rVV10 gives InGeCrF6 (P3) (+0.75% uniaxial strain along [11-20]) a largest spin moment on one atom of 2.473 μB, an energy relative to the unstrained cell of 0.114 meV/atom and a uniaxial stress, positive in tension of 0.295 GPa.
r2SCAN gives Mn₅S₄Se (Cm) (fixed Cd₅S₄Se cell) a largest spin moment on one atom of 4.586 μB.
r2SCAN gives CaNi₄O₈ (R3̄m) (uniaxial strain ∥ [0001]: -0.5%) a largest spin moment on one atom of 1.686 μB, an energy relative to the unstrained cell of 0.116 meV/atom and a uniaxial stress, positive in tension of -0.614 GPa.
r2SCAN gives CdLa₂VO₆ (R3̄) (fixed MgLa₂VO₆ cell) a largest spin moment on one atom of 0.800 μB.
N12-SX predicts that Cs2MoOBr5 (I4mm) (-1.5% biaxial strain in the (001) plane) has a largest spin moment on one atom of 0.861 μB.
r2SCAN gives NiFBr (P2₁/m) a largest spin moment on one atom of 1.638 μB.
PBEsol+U predicts that AgNi₂AlO₄ (I4̄2m) ((110) in-plane biaxial strain of +2.4%) has a largest spin moment on one atom of 1.641 μB.
PBEsol predicts that wolframite-type NiMoO₄ ((010) in-plane biaxial strain of -1%) (remark: not the ground state) has a largest spin moment on one atom of 1.470 μB, an energy relative to the unstrained cell of 1.840 meV/atom and a mean in-plane stress, positive in tension of -2.891 GPa. In experiments on unstrained NiMoO4 (C2/m), the ordered moment is 1.62 μB (for Ni, 1.5 K, neutron powder diffraction).